| compound | space group | case | method | remark | volume [Å³/atom] | lab value |
|---|---|---|---|---|---|---|
| InSc2B2N5 | R3m, #160 | at 1.5 GPa | GGA-PBEsol | - | 11.3 | - |
| MAX-phase InZr2N | - | - | r2SCAN+SOC | - | 17.5 | - |
| Be2F3I | Cm, #8 | +1% uniaxial strain along [010] | PET-OMAD-S+D3(BJ) (machine-learned potential) | - | 18.4 | - |
| Zr2Sn | P63/mmc | - | SevenNet-0 (machine-learned potential) | - | 22.5 | - |
| 6H-zinc monosulfide | - | -2% biaxial strain in the (10-10) plane | GGA-PBEsol | - | 18.8 | unstrained ZnS (16-layer polytype, P63mc): volume = 19.78 Å³/atom (diffraction) |
| Sr3Ca5Ni2S12 | R32 | -2.4% biaxial strain in the (11-20) plane | r²SCAN | - | 21.4 | - |
| Hg-Al compound Hg5Al2 | C2/c, #15 | - | PET-OMAD-S (machine-learned potential) | - | 22.0 | - |
| lutetium rhodium copper germanide (Lu2RhCuGe4) | Amm2, #38 | -2% uniaxial strain along [010] | r²SCAN | - | 18.0 | - |
| ordered GaP0.6As0.4 | C2, #5 | -3% biaxial strain in the (010) plane | CHGNet 0.3.0 (machine-learned potential) | - | 21.5 | - |
| Ac2SeH4 | R-3m | - | HSE | - | 17.2 | - |
| La-Co-Pb compound LaCoPb | P4/nmm, #129 | - | MACE-MPA-0 (machine-learned potential) | - | 25.5 | - |
| Co-Ga-Al compound Co6Ga2Al | C2/m, #12 | - | GGA-PBEsol | - | 11.4 | - |
| tantalum rhodium boride (TaRh2B4) | Immm, #71 | - | SevenNet-0 (machine-learned potential) | doubtful: it relaxed to a cell whose proportions differ from the given one's by over 8% | 9.8 | - |
| Ca2MoO5 | I4mm | - | AM05 | - | 18.0 | - |
| silver gallium disulfide | P3m1, #156 | - | PET-OMat-S (machine-learned potential) | - | 19.5 | AgGaS2 (I-42d): volume = 21.30 Å³/atom (diffraction) |
| aluminum titanium oxide (Al4Ti3O12) | R-3, #148 | - | GGA-PBEsol | - | 9.4 | - |